First-principles data

trigonal Cd₂Zn₄S₅Te (No. 143), (0001) biaxial strain, ε_∥ = -4.5%, ε_⊥ = 0 by DFT (PBEsol) → hole conductivity effective mass (directional harmonic mean) 0.364 m₀, energy difference ΔE with respect to the unstrained lattice 50.47 meV atom⁻¹, average in-plane normal stress (+ tensile, − compressive) -8.412 GPa
β-quartz silica, -2.4% [0001] uniaxial strain by hybrid DFT (HSE06) → calculated E_g^dir 7.804 eV, energy difference ΔE with respect to the unstrained lattice 2.576 meV atom⁻¹, uniaxial stress (tension positive) -2.454 GPa; vs expt.: unstrained SiO2 (P42/mnm): optical gap 8.75 eV (single crystal, 290 K, optical absorption threshold)